First-principles data

With PBEsol, we obtain for LaNi2Si2 (I4/mmm) an atomic volume of 15.9 Å^3/atom.
With r2SCAN, we obtain for GaBAs2 (No. 115) (+2.4% biaxial strain in the (001) plane) an atomic volume of 18.6 Å^3/atom.
With PET-MAD-S 1.6 (machine-learned potential), we obtain for GaAl2BN4 (No. 121) an atomic volume of 9.3 Å^3/atom.
With PBEsol, we obtain for hawleyite (CdS) (+2.4% biaxial strain in the (001) plane) an atomic volume of 25.1 Å^3/atom. In the lab, unstrained CdS (F-43m) shows a volume of 24.81 Å³/atom (diffraction).
With PBEsol, we obtain for BeHgS2 (beryllium mercury sulfide) (No. 160) an atomic volume of 19.2 Å^3/atom.
With PBEsol, we obtain for cubic perovskite RbMgF3 an atomic volume of 13.3 Å^3/atom.
Calculations on YPb3S4 (yttrium lead sulfide) (No. 221) with LDA yield an atomic volume of 23.9 Å^3/atom.
With PBE, we obtain for Cs2AgSbCl6 double perovskite (at 2 GPa) an atomic volume of 30.0 Å^3/atom. In the lab, Cs2AgSbCl6 (Fm-3m) at ambient pressure shows a volume of 30.32 Å³/atom (213 K, diffraction).
With PBEsol, we obtain for HfSiO4 (I41/amd) (at 6 GPa) an atomic volume of 10.5 Å^3/atom. Experiment gives HfSiO4 (I41/amd) at ambient pressure a volume of 10.73 Å³/atom (diffraction).
With r2SCAN, we obtain for RuO2 (P42/mnm) (+0.5% uniaxial strain along [110]) an atomic volume of 10.4 Å^3/atom. As measured, unstrained RuO2 (P42/mnm) has a volume of 10.45 Å³/atom (diffraction).
With PBEsol, we obtain for CdSe (cadmium selenide) (No. 194) an atomic volume of 22.7 Å^3/atom. When CdSe (P63mc) is measured, the volume is 28.05 Å³/atom (diffraction).
Calculations on B2NP (No. 115) with r2SCAN yield an atomic volume of 8.7 Å^3/atom.